| Compound | Space group | System | measured | Method | Remark | Result |
|---|---|---|---|---|---|---|
| Ba2SeTe | R-3m | on the lattice of Pb2SeTe | - | HSE06 | - | calculated lowest direct bandgap 1.985 eV |
| PH2F3 | Cmcm | at 1 gigapascals | - | PBEsol+D3 | without LO-TO splitting | maximum zone-center phonon frequency (no LO-TO splitting) 2560 cm-1 |
| PdV | P4/nmm | - | - | MS-PBEl | - | volume per atom 14.1 Å³ per atom |
| GaIn5As6 | P-4m2 | in the In5GaP6 lattice | - | r2SCAN | - | calculated VBM–CBM gap 0.71 eV |
| CsRbCaH4 | I4mm | - | - | mTASK | - | CBM effective mass 0.92 m0 |
| TaNO | C2/m | -3% uniaxial strain along [001] | unstrained TaNO (C2/m): smallest direct gap = 2.59 eV (powder, optical) | SCAN+rVV10 | - | calculated lowest direct bandgap 2.734 eV |
| BaLi4Sb2 | R-3m | - | - | DD-r2SCANH | - | calculated lowest direct bandgap 1.999 eV |
| Ir4YCa | F-43m | - | - | PET-OMat-S (machine-learned potential) | - | incompressibility 178 GPa |
| Pt3ZrB | Pm-3m | - | - | GAM | - | formation energy per atom -0.39 eV atom⁻¹ |
| Ir5Ru | Cmmm | - | - | PBEsol | - | D(E) averaged from about 0.2 eV below to about 0.2 eV above EF 0.858 states/eV per atom |
| L10 PtV | - | - | - | r2SCAN | - | formation energy per atom -0.62 eV atom⁻¹ |
| GaBiO3 | Cm | - | - | PBEsol | - | hole effective mass (harmonic mean over directions) 0.831 m0 |